Al2O3 (C2/m): calculated and measured properties

### Volume
| source | value | notes |
|---|---|---|
| r²SCAN | 10.11 Å³/atom | calculated |
| r²SCAN+U | 8.82 Å³/atom | calculated |
| expt. | 9.37 Å³/atom | diffraction |

### Band gap
| source | value | notes |
|---|---|---|
| r²SCAN+U | 5.95 eV | calculated |
| r²SCAN | 5.41 eV | calculated |
| GW (G₀W₀@r²SCAN) | 8.19 eV | calculated |
| HSE06 | 6.47 eV | calculated |
| expt. | 7.4 eV | θ |

### Density
| source | value | notes |
|---|---|---|
| r²SCAN | 3.17 g/cm³ | calculated |
| r²SCAN+U | 3.71 g/cm³ | calculated |
| expt. | 3.56 g/cm³ | θ, 293 K |